According to DFT (r2SCAN), lead bismuth niobate in Cmc2_1 has a formation energy of -2.16 eV per atom.
According to DFT (r2SCAN), a neutral vanadium vacancy defect in zircon-type lanthanum vanadate has a change of the net moment by a vacancy of 1 μB.
At the DFT (r2SCAN) level, Zn2Be3Te5 in Cmc21 shows a computed least direct gap of 2.26 eV.
At the HSE06+D3 level, hexagonal GaTe in P63/mmc shows a volume of 28.8 Å³ per atom. When GaTe (C2/m) is measured, the volume is 29.94 Å³/atom (diffraction).
At the DFT (r2SCAN) level, Ta12VO33 in C2 shows a formation energy of -3.00 eV per atom.
According to DFT (r2SCAN), the (010) surface of Ba3AuO4 in Pmma has a surface energy of 0.54 J/m².
According to DFT (r2SCAN), magnesium titanate in Ibca has a net magnetic moment of 0.00 μB per atom.
At the r²SCAN+rVV10 level, interstitial Ag in SnMg14Se16 in I4/mmm shows a volume that one added Ag atom takes up of 8.0 Å³ and a change of the cell's net moment with one Ag atom added of 0.67 μB.